With r²SCAN, we obtain for Ca₂MgIn₆(112̄0) (space group P3̄m1, #164) (9.6 Å film) a surface energy of 0.68 J/m2.
Calculations on Si₅CGe₄ (space group Cm, #8) with GGA-PBEsol yield a lowest zone-centre optic mode frequency (negative when imaginary) of 71.11 cm-1.
With GGA-PBEsol, we obtain for the point defect Sn_Si in Ti₂Mn₂Ir₂GaSi (space group P4̄m2, #115) (1 in 4) a density of states within about 0.4 eV of the Fermi energy of 0.733 states/eV per atom, a DOS spin polarization near E_F of -38.87 %, a total spin magnetic moment of the cell of 3.123 μ_B and a largest on-site spin moment of 0.522 μ_B.
Calculations on SrAu₂P(100) (space group I4̄m2, #119) (6.5 Å film) with BEEF-vdW yield a density of states within about 0.2 eV of the Fermi energy of 0.514 states/eV per atom.
Calculations on the (11-20) surface of LaGa2Ge2 (space group P-3m1) (6.6 Å film) with GGA-PBEsol yield a surface energy of 0.83 J/m2.
With optB88-vdW, we obtain for ScSbTe(010) (space group Pnma, #62) (8.1 Å film) (remark: doubtful: it includes the strain energy of another functional's geometry) a surface energy of 0.83 J/m2.
Calculations on the point defect Cd_Ga in GaAl₅Sb₆ (space group R3, #146) (1 in 4) with r²SCAN (remark: doubtful) yield a substitution energy E_sub of 0.73 eV.
With PET-OMat-S (machine-learned potential), we obtain for the neutral point defect V_Lu (next to 6 Se) in Lu₄Se₃S (space group Pm3̄m, #221) (32-atom cell, from the pure elements) an E_form of -0.58 eV.
Calculations on CsVSe₂(001) (space group C2/c, #15) (5.3 Å film) with r²SCAN yield a magnetization M of 0.50 Bohr magnetons per atom.
With vdW-DF-cx, we obtain for La₆CuAuAl₆Si₄ (space group P6̄2m, #189) a density of states within about 0.4 eV of the Fermi energy of 0.475 states/eV per atom.
Calculations on MgZnS₂(112̄0) (space group P3m1, #156) (5.8 Å film) with PBEsol+D3 (remark: doubtful: it includes the strain energy of another functional's geometry) yield a surface energy of 0.71 J/m2.
With GGA-PBEsol, we obtain for Co₃CuAl₂(110) (space group P4mm, #99) (3.9 Å film) a density of states within about 0.2 eV of the Fermi energy of 0.808 states/eV per atom and a largest on-site spin moment of 1.518 μ_B.
Calculations on the point defect Ba_Y in M-type YTaO₄ (1 in 4) with HSE yield a calculated largest spacing between adjacent energy levels near the Fermi level of 3.486 eV, a calculated energy separation between the highest filled and lowest empty states of 1.579 eV, a total spin magnetic moment of the cell of 1 μ_B and a largest on-site spin moment of 0.482 μ_B. When undoped YTaO4 (C2/c) is measured, the optical gap is 5.0 eV (single crystal, absorption edge from Tauc plots of polarized transmittance).
Calculations on Al substituting for Sb in rhombohedral Sb (space group R-3m) (1 in 32) with GGA-PBEsol yield a cell parameter a of 4.278 angstrom, a c-axis length of 11.13 angstrom, a doped-site bond distance d_avg, averaged over the 6 nearest neighbours of 2.970 angstrom and a volumetric strain based on volume per atom of -1.185 %.
Calculations on a neutral S vacancy in AgAuS (space group P21/m) (36-atom cell, from the pure elements) with rev-vdW-DF2 (remark: doubtful: it includes the strain energy of another functional's geometry) yield an E_form of 2.16 eV.
With HSE, we obtain for RbCoBiCl₆(112̄0) (space group P312, #149) (10.0 Å film) a largest on-site spin moment of 2.718 μ_B.
With r²SCAN+D3(BJ)-ATM, we obtain for zeta-V₄C₃(101̄1) (12.5 Å film) a density of states within about 0.2 eV of the Fermi energy of 0.519 states/eV per atom.
With GGA-PBEsol, we obtain for beta-TaRu a V/N of 15.5 Å^3/atom. As measured, it has a volume of 16.19 Å³/atom (diffraction).
Calculations on a film, in (100) orientation, of YRu₂GeSi (about 8 Å thick, with Fe for the outermost Ru) with GGA-PBEsol yield a work function Φ of 4.24 eV.
With r²SCAN, we obtain for ZrPtIn(110) (space group F4̄3m, #216) (9.0 Å film) a work function Φ of 3.94 eV.
With TASK, we obtain for YbB₁₂(001) (space group Fm3̄m, #225) (11.2 Å film) a work function Φ of 4.79 eV. Measurements on YbB12 (phase not stated) find a work function of 4.2 eV (compact sample, effective value at 1900 K, thermionic emission).
Calculations on HfZr₃P₃O (space group Immm, #71) with MACE-MPA-0 (machine-learned potential) yield a G_H of 60.73 GPa, a VRH Young's modulus of 154.5 GPa, a maximum phonon frequency at Γ (simulation cell) of 389.4 cm-1, an isotropic Poisson ratio (VRH) of 0.272, a longitudinal acoustic velocity (polycrystalline average) of 5.289 km/s and an aggregate shear-wave velocity V_S of 2.960 km/s.
Calculations on MgCd₄BeS₃Te₃ (space group Cm, #8) with WC yield a V/N of 26.5 Å^3/atom.
With r²SCAN, we obtain for the point defect Re_Ni in L10 NiFe (25% Re) a cell parameter a of 2.526 angstrom, a c-axis length of 3.637 angstrom, a doped-site bond distance d_avg, averaged over the 12 nearest neighbours of 2.542 angstrom and a volumetric strain based on volume per atom of 3.973 %.